Simulation summary

Crystal & Space group & Case & Functional & Remark & Result & experiment \\
\hline
Ag1 Al1 Ir1 Nb1 & F$\bar{4}$3m, #216 & - & LDA & without LO-TO splitting & highest zone-center phonon 256 cm⁻¹ & - \\
Al1 Ba4 In1 La2 O2 & I4/mmm, #139 & - & GGA-PBEsol & without LO-TO splitting & highest zone-center phonon 307 cm⁻¹ & - \\
CrB-type YGe & Cmcm & - & PET-OMat-S (machine-learned potential) & - & volume 23 Å³ per atom & - \\
Hf1 O4 Si1 & I4$_{1}$/amd, #141 & - & GGA-PBEsol & - & lowest optical phonon at the zone centre (negative if imaginary) 135.5 cm⁻¹; mean lattice thermal conductivity at 300 K 19.62 W/(m K); lattice thermal conductivity across the c axis at 300 K 19.02 W/(m K); lattice thermal conductivity along the c axis at 300 K 20.83 W/(m K); mean lattice thermal conductivity at 300 K with a single isotope of each element 19.75 W/(m K) & thermal conductivity = 13.3 W/(m K) (polycrystal, 97.6% dense, 303 K, laser flash and hot disk), thermal conductivity = 11 W/(m K) (polycrystal, 295 K) \\
Al1 Ga2 P1 Sb2 & P3m1, #156 & - & SCAN & - & density of states within about 0.2 eV of the Fermi level 0.037 states/eV per atom & - \\
GaAl2BAs4 & Pm & - & r²SCAN & - & lowest optical phonon at the zone centre (negative if imaginary) 86.30 cm⁻¹ & - \\
CH$_{4}$ & I$\bar{4}$3m, #217 & at a pressure of 0.5 GPa & vdW-DF3-opt2 & without LO-TO splitting & highest zone-center phonon 3085 cm⁻¹ & - \\
B2 Ta1 & I4$_{1}$/amd, #141 & - & MACE-MPA-0 (machine-learned potential) & - & formation energy -0.7 eV per atom & B2 Ta1 (hexagonal, P6/mmm): formation enthalpy = -52 kcal/mol \\